At the r2SCAN level, Co3PdSi4 [R3] (uniaxially strained by +0.5% along [0001]) shows a cell volume per atom of 11.4 Å3/atom.
At the PBEsol level, rock-salt ZrS [Fm-3m] shows an elastic stiffness constant C44 of 30.61 GPa, a Hill-averaged Poisson ratio of 0.316, a longitudinal wave velocity of the polycrystalline aggregate of 6.274 km/s, a transverse sound velocity vt of the polycrystalline aggregate of 3.257 km/s and a θD from the mean sound velocity of 420.7 K.
At the PBE+U level, AgFeInF6 [P321] shows a cell volume per atom of 14.9 Å3/atom.
According to PBEsol, LaCuS2 [P2_1/c] (+2% [010] uniaxial strain, lateral dimensions fixed) has a computed minimum direct band gap of 1.138 eV.
At the PBE level, Cs2O [R-3m] ((0001) in-plane biaxial strain of -2%) (remark: doubtful) shows a static k value of 11.9.
At the PBEsol level, GaAl4As5 [R3m] (+1% biaxial (11-20) strain at constant perpendicular cell length) shows a computed minimum direct band gap of 1.076 eV.
When CdTe (F-43m) is measured, the volume is 34.01 Å³/atom (diffraction). According to r2SCAN, CdTe has a cell volume per atom of 35.3 Å3/atom.
According to rev-vdW-DF2, SiSbI [P3m1] has a density of electronic states g(E) within roughly 0.2 eV on either side of the Fermi level of 0.469 states/eV per atom and a Fermi-surface average of vF of 5.597 10⁵ m/s.